Computed values

At the PBEsol level, ZnBeSeTe (space group R3m) shows a Voigt–Reuss–Hill shear modulus of 34.45 GPa, an E<sub>VRH</sub> of 87.50 GPa, an elastic constant C<sub>11</sub> of 114.9 GPa, an elastic constant C<sub>12</sub> of 39.44 GPa and an elastic constant C<sub>13</sub> of 33.64 GPa.

At the PET-OMAD-S (machine-learned potential) level, cubic lithium sulphide (at p = 5 GPa) shows a Voigt–Reuss–Hill shear modulus of 40.36 GPa, an E<sub>VRH</sub> of 99.09 GPa, an elastic constant C<sub>11</sub> of 110.0 GPa, an elastic constant C<sub>12</sub> of 35.90 GPa, an elastic constant C<sub>44</sub> of 42.74 GPa and a Poisson's ratio (Hill) of 0.228.

According to PBEsol, AlGa<sub>2</sub>NAs<sub>2</sub> (space group I-4m2) (remark: without LO-TO splitting) has a highest Γ-point phonon frequency of 456 cm^-1.

At the LDA level, stannite CZGSe shows a mean atomic volume of 21 Å3/atom. In experiments on Cu2ZnGeSe4 (I-42m), the volume is 21.73 Å³/atom (diffraction).

At the PBEsol level, Ga<sub>2</sub>Al<sub>2</sub>Ca (space group P-3m1) (at the lattice parameters of CaAl<sub>2</sub>Si<sub>2</sub>) shows a nearest-neighbor distance averaged over all atoms of 2.619 Å and a mean distance d<sub>avg</sub> of the 4 nearest atoms from the Ga site of 2.547 Å.

According to PBEsol, AlGaN<sub>2</sub> (space group Pmc2<sub>1</sub>) has a hole effective mass (harmonic mean over directions) of 0.604 m_e.

At the rev-vdW-DF2 level, D022-TiGa3 (space group I4/mmm) shows a mean atomic volume of 16 Å3/atom. Experimentally, it has a volume of 15.75 Å³/atom (diffraction).

According to PBEsol, 2H-SiGe ((0001) in-plane biaxial strain of -1.6%) has a mean atomic volume of 21 Å3/atom.

According to r2SCAN, boron nitride (space group P-6m2) ((0001) in-plane biaxial strain of -4.5%) has a calculated band gap E<sub>g</sub> of 5.2 eV. In experiments on unstrained BN (P-6m2), the optical gap is 6.04 eV (deep-UV cryogenic micro-photoluminescence of the exciton).

According to PBEsol, TlSe-type thallium indium ditelluride has a B<sub>0</sub> of 27 GPa. In experiments on it, the bulk modulus is 19.4 GPa (tetragonal TlSe-type (B37), powder, high-pressure synchrotron XRD).

According to PBEsol on HSE06 bands with spin–orbit coupling, antifluorite disodium sulfide (space group Fm-3m) ((110) in-plane biaxial strain of +3%) has a directionally averaged electron mobility at 300 K of 74.66 cm2/V·s, a directionally averaged electron mobility in the plane of the applied strain at T = 300 K of 74.46 cm2/V·s and an out-of-plane electron mobility at 300 K under in-plane strain of 75.06 cm2/V·s.

At the PBE level, rock-salt zirconium monocarbide (at p = 16 GPa) shows a D(E) averaged from about 0.2 eV below to about 0.2 eV above E<sub>F</sub> of 0.147 states/eV per atom.

At the PBEsol level, cubic aluminium phosphide ((001) in-plane biaxial strain of +0.5%) (remark: doubtful: the result may have an error that comes from the set-up or the analysis) shows an electron band mass of 0.33 m_e.

According to LDA, beta-magnesium silicide ((001) in-plane biaxial strain of -1.6%) has a strain energy E<sub>s</sub> of 4.746 meV atom⁻¹ and a ⟨σ<sub>∥</sub>⟩ (tension positive) of -2.358 GPa.

At the PBE+SOC level, AlB2-type niobium diboride shows a D(E) averaged from about 0.2 eV below to about 0.2 eV above E<sub>F</sub> of 0.343 states/eV per atom and a mean magnitude of the group velocity on the Fermi surface of 8.172 10⁵ m/s.

At the PBE+D3(BJ) level, Al<sub>3</sub>GaN<sub>4</sub> (space group P-4m2) shows a mean atomic volume of 11 Å3/atom.